DFT results

According to r²SCAN, Ir₃Pa₂Y₃ in P6₃/mcm has a formation energy per atom of -0.74 eV atom⁻¹.

At the r²SCAN level, Rb₃Ta₃O₁₂B₂ in P6̄2m shows a V/N of 13.4 Å3/atom.

According to r²SCAN, ordered Zr₀.₅Ti₀.₅ in P6̄m2 has a net magnetic moment μ of 0.04 μB per atom.

At the r²SCAN level, LiMn2Ni2P12 in Cm (no spin) shows a volumetric mass density of 4.24 g/cm³, a cohesive energy of 3.78 eV atom⁻¹ and a Fermi-level density of states of 0.494 per eV per atom.

At the r2SCAN, from the Fermi surface level, YB2C2 in P4/mbm shows an average Drude plasma frequency of 5.20 eV.

At the r2SCAN+rVV10 level, AsSeI in P21/c shows a calculated Kane parameter E_p for the transition across the lowest direct bandgap of 0.56 eV.

According to perturbation theory for the dielectric response (r2SCAN), MgNaP in P4/nmm has an ε_∞ (polaron model input) of 5.91.

At the PBEsol, from the optical spectrum level, Ba6Pd2Si in P-62m (wavelength: 633, thickness: 10) shows a Drude plasma energy ħω_p of 2.03 eV.

At the r2SCAN+rVV10 level, TaInS₂ in P6₃/mmc shows a V/N of 20.1 Å3/atom.

According to r2SCAN+rVV10, tetragonal TiBaO₃ in P4mm has a net magnetic moment μ of 0.00 μB per atom.

At the r²SCAN level, Ca₅Si₂N₆ in C2/m shows an ion-clamped dielectric constant (r²SCAN) of 4.74.

At the r²SCAN level, Os₃Sc₂Si in P6₃/mmc shows a V/N of 16.0 Å3/atom.

At the r²SCAN level, OsRuB₂ in Imm2 shows a volumetric mass density of 12.67 g/cm³, an E_compound − E_competing phases of 85 meV per atom, a cohesive energy of 6.89 eV atom⁻¹ and a Fermi-level density of states of 0.56 per eV per atom.

At the r2SCAN+rVV10 level, InGa3Se4 in R3m shows a V/N of 25.7 Å3/atom.

According to r²SCAN, orthorhombic CdCu₂GeS₄ has a calculated bandgap energy of 0.79 eV. In experiments on CdCu2GeS4 (Pmn21), the band gap is 2.0 eV (wurtz-stannite, 300 K, average or recommended value).

According to HSE06, KLuF4 in Cmcm has a calculated minimum direct energy gap of 8.30 eV.

According to r2SCAN+rVV10, thoreaulite (Ta₂SnO₆) (gap: G0W0, wavelength: 589, thickness: 500) has a calculated Kane parameter E_p for the transition across the lowest direct bandgap of 0.00 eV.

According to r2SCAN+D4, BiYCI₂ in P3m1 has a volumetric mass density of 6.72 g/cm³ and an E_compound − E_competing phases of 570 meV per atom.

According to HSE06, CHF in Amm2 has a calculated bandgap energy of 7.93 eV.

At the r²SCAN level, Zn₃Ru in Pm3̄m shows a V/N of 13.3 Å3/atom. In experiments on Zn3Ru (I4/mmm), the volume is 13.80 Å³/atom (293 K, diffraction).

According to r2SCAN+rVV10, AuAgCs₃I₅ in Pnma has a V/N of 43.6 Å3/atom.

At the r²SCAN level, Be₂Pt₂Rb in I4/mmm shows a net magnetic moment μ of 0.00 μB per atom.

At the r²SCAN level, In₂Zn₃Ge₃N₈ in Pc shows a formation energy per atom of -0.24 eV atom⁻¹.

According to r²SCAN, gurimite (V₂Ba₃O₈) has a volumetric mass density of 5.16 g/cm³, an E_compound − E_competing phases of -141 meV per atom and a cohesive energy of 6.08 eV atom⁻¹. In the lab, it shows a density of 5.14 g/cm³.